Ba3Cu2In9 (space group Immm) / r²SCAN / unscreened plasma energy of free electrons: 3.32 eV / least unscreened plasma energy over polarisations: 3.00 eV / lowest plasmon: 10.59 eV / plasmonic quality −ε1/ε2 at 633 nm: 0.18 / sunlight absorbed by an opaque piece: 37 % / daylight through a 10 nm film: 20 %
RhAuIn2 (space group P4/mmm) / r²SCAN / unscreened plasma energy of free electrons: 6.53 eV / least unscreened plasma energy over polarisations: 6.29 eV / lowest plasmon: 11.98 eV / plasmonic quality −ε1/ε2 at 633 nm: 0.34 / sunlight absorbed by an opaque piece: 34 % / daylight through a 10 nm film: 28 %
A15 Nb3Ge (space group Pm-3n) / r²SCAN / unscreened plasma energy of free electrons: 3.84 eV / lowest plasmon: 20.51 eV / sunlight absorbed by an opaque piece: 39 % / daylight through a 10 nm film: 18 % / mean interband ε2 from 800 to 2500 nm: 45 [experiment: Nb3Ge (Pm-3n): plasma energy 4 eV (film, far-infrared transmission)]
CaPd3Bi (space group Imma) / r²SCAN / unscreened plasma energy of free electrons: 3.99 eV / least unscreened plasma energy over polarisations: 3.17 eV / lowest plasmon: 10.18 eV / plasmonic quality −ε1/ε2 at 633 nm: 0.36 / sunlight absorbed by an opaque piece: 40 % / daylight through a 10 nm film: 28 %
YNi2P2 (space group P4/nmm) / r²SCAN / unscreened plasma energy of free electrons: 3.99 eV / least unscreened plasma energy over polarisations: 3.06 eV / lowest plasmon: 18.87 eV / sunlight absorbed by an opaque piece: 45 % / daylight through a 10 nm film: 26 % / width of hyperbolic range: 0.00 eV
Ti4MnRu3 (space group P4/mmm) / r²SCAN / unscreened plasma energy of free electrons: 3.71 eV / least unscreened plasma energy over polarisations: 2.56 eV / lowest plasmon: 10.71 eV / sunlight absorbed by an opaque piece: 43 % / daylight through a 10 nm film: 14 % / width of hyperbolic range: 0.00 eV
Sc2Ni (space group Fd-3m) / r²SCAN / unscreened plasma energy of free electrons: 1.30 eV / lowest plasmon: 13.10 eV / sunlight absorbed by an opaque piece: 45 % / daylight through a 10 nm film: 20 % / mean interband ε2 from 800 to 2500 nm: 36
Rh2HfGe (space group Cmcm) / r²SCAN / unscreened plasma energy of free electrons: 3.56 eV / least unscreened plasma energy over polarisations: 2.72 eV / lowest plasmon: 15.53 eV / sunlight absorbed by an opaque piece: 51 % / daylight through a 10 nm film: 27 % / width of hyperbolic range: 0.19 eV
Pd3AuAl2 (space group P2_1/m) / r²SCAN / unscreened plasma energy of free electrons: 4.45 eV / least unscreened plasma energy over polarisations: 3.71 eV / lowest plasmon: 15.33 eV / plasmonic quality −ε1/ε2 at 633 nm: 0.74 / sunlight absorbed by an opaque piece: 35 % / daylight through a 10 nm film: 33 %
Zr2Au6In (space group C2/m) / r²SCAN / unscreened plasma energy of free electrons: 3.61 eV / least unscreened plasma energy over polarisations: 3.20 eV / lowest plasmon: 11.71 eV / sunlight absorbed by an opaque piece: 44 % / daylight through a 10 nm film: 20 % / width of hyperbolic range: 0.00 eV
VWMo2 (space group P4/mmm) / r²SCAN / unscreened plasma energy of free electrons: 7.20 eV / lowest plasmon: 10.91 eV / plasmonic quality −ε1/ε2 at 633 nm: 0.09 / sunlight absorbed by an opaque piece: 35 % / daylight through a 10 nm film: 17 % / width of hyperbolic range: 0.00 eV
InZrS2 (space group R-3m) / r²SCAN+rVV10 / unscreened plasma energy of free electrons: 4.36 eV / least unscreened plasma energy over polarisations: 2.20 eV / lowest plasmon: 2.11 eV / width of clear window above plasmon: 0.00 eV / sunlight absorbed by an opaque piece: 49 % / daylight through a 10 nm film: 49 %
SmRhIn2 (space group Cmcm) / r²SCAN / unscreened plasma energy of free electrons: 4.10 eV / least unscreened plasma energy over polarisations: 3.81 eV / lowest plasmon: 12.52 eV / sunlight absorbed by an opaque piece: 44 % / daylight through a 10 nm film: 25 % / width of hyperbolic range: 0.00 eV
BaAu2InSe4 (space group I222) / r²SCAN+rVV10 / unscreened plasma energy of free electrons: 2.18 eV / least unscreened plasma energy over polarisations: 1.90 eV / lowest plasmon: 13.42 eV / sunlight absorbed by an opaque piece: 72 % / daylight through a 10 nm film: 59 % / width of hyperbolic range: 0.00 eV
Na4HgTl3 (space group P-4m2) / r²SCAN / unscreened plasma energy of free electrons: 3.43 eV / least unscreened plasma energy over polarisations: 3.12 eV / lowest plasmon: 9.43 eV / plasmonic quality −ε1/ε2 at 633 nm: 0.55 / sunlight absorbed by an opaque piece: 36 % / daylight through a 10 nm film: 20 %
LaAu2Bi (space group P6_3/mmc) / r²SCAN+rVV10 / unscreened plasma energy of free electrons: 3.42 eV / least unscreened plasma energy over polarisations: 3.16 eV / lowest plasmon: 10.96 eV / plasmonic quality −ε1/ε2 at 633 nm: 0.22 / sunlight absorbed by an opaque piece: 44 % / daylight through a 10 nm film: 29 %
Sc8RhPd2 (space group C2/m) / r²SCAN / unscreened plasma energy of free electrons: 1.71 eV / least unscreened plasma energy over polarisations: 1.44 eV / lowest plasmon: 12.57 eV / plasmonic quality −ε1/ε2 at 633 nm: 0.05 / sunlight absorbed by an opaque piece: 48 % / daylight through a 10 nm film: 33 %
Nb3Mo (space group P4/mmm) / r²SCAN / unscreened plasma energy of free electrons: 8.46 eV / least unscreened plasma energy over polarisations: 8.39 eV / lowest plasmon: 10.89 eV / plasmonic quality −ε1/ε2 at 633 nm: 0.10 / sunlight absorbed by an opaque piece: 31 % / daylight through a 10 nm film: 17 %
Ni4ZnGa3 (space group P4/mmm) / r²SCAN / unscreened plasma energy of free electrons: 6.95 eV / lowest plasmon: 15.42 eV / plasmonic quality −ε1/ε2 at 633 nm: 0.28 / sunlight absorbed by an opaque piece: 38 % / daylight through a 10 nm film: 43 % / width of hyperbolic range: 0.00 eV
Sr2Pd3Zn2 (space group C2/m) / r²SCAN / unscreened plasma energy of free electrons: 4.67 eV / least unscreened plasma energy over polarisations: 3.53 eV / lowest plasmon: 6.64 eV / plasmonic quality −ε1/ε2 at 633 nm: 0.44 / sunlight absorbed by an opaque piece: 39 % / daylight through a 10 nm film: 44 %
Y4BiSb2As (space group P2/m) / r²SCAN+rVV10 / unscreened plasma energy of free electrons: 1.96 eV / least unscreened plasma energy over polarisations: 1.85 eV / lowest plasmon: 15.31 eV / sunlight absorbed by an opaque piece: 61 % / daylight through a 10 nm film: 37 % / width of hyperbolic range: 0.00 eV
Zr2Ru5GaSi2 (space group P4/mbm) / r²SCAN / unscreened plasma energy of free electrons: 2.47 eV / least unscreened plasma energy over polarisations: 1.55 eV / lowest plasmon: 20.76 eV / sunlight absorbed by an opaque piece: 49 % / daylight through a 10 nm film: 20 % / width of hyperbolic range: 0.00 eV
Ca2Cu3ZnP4 (space group P-4m2) / r²SCAN / unscreened plasma energy of free electrons: 4.59 eV / least unscreened plasma energy over polarisations: 0.83 eV / lowest plasmon: 16.53 eV / sunlight absorbed by an opaque piece: 54 % / daylight through a 10 nm film: 39 % / width of hyperbolic range: 0.98 eV
YGa2Sn2 (space group Cmcm) / r²SCAN / unscreened plasma energy of free electrons: 5.44 eV / least unscreened plasma energy over polarisations: 4.17 eV / lowest plasmon: 13.83 eV / plasmonic quality −ε1/ε2 at 633 nm: 0.64 / sunlight absorbed by an opaque piece: 24 % / daylight through a 10 nm film: 13 %